With PBE, we obtain for CoIr5ScU (P4/mmm, no. 123) a density of 17.36 g/cm³, an energy above competing phases of 17 meV/atom, a cohesive energy of 7.09 eV/atom and a states at Fermi level of 0.84 per eV per atom.
Calculations on In5Se8Tl (C2/m, no. 12) with HSE06 yield a calculated band gap of 1.79 eV.
Calculations on LiBH4 (lithium tetrahydridoborate) (Cc, no. 9) with a fit to the RPA's screening (on r²SCAN's bands) yield an inverse range of the screening of 1.23 Å⁻¹.
Calculations on CaCoF6 (R-3, no. 148) with r2SCAN yield a net magnetic moment of 0.12 μB/atom.
Calculations on AsCaFeO5 (C2/c, no. 15) with r²SCAN+U yield a net magnetic moment of 0.00 μB/atom.
With r2SCAN, we obtain for EuLiP (P63/mmc, no. 194) a net magnetic moment of 2.33 μB/atom.
With PBEsol, we obtain for Pt3ScY2 (Immm, no. 71) a rise of pressure for each kelvin at fixed volume and 300 K by PBEsol of 3.67 MPa/K.
With r2SCAN, we obtain for Ti2CdB2 (P63/mmc) a formation energy of -0.68 eV/atom.
With r²SCAN+rVV10, we obtain for Hg3PtRb (P63/mmc, no. 194) a volume of 25.9 Å³/atom.
Calculations on half-Heusler MnRuSb with r2SCAN yield a volume of 18.7 Å³/atom.
Measurements on Pt2U (Cmcm) find a volume of 18.61 Å³/atom (diffraction). With r2SCAN, we obtain for Pt2U (I4/mmm, no. 139) a volume of 19.7 Å³/atom.
Calculations on LiGeI3 (R3m) with r²SCAN+D4 yield a density of 4.48 g/cm³ and an energy above competing phases of 49 meV/atom.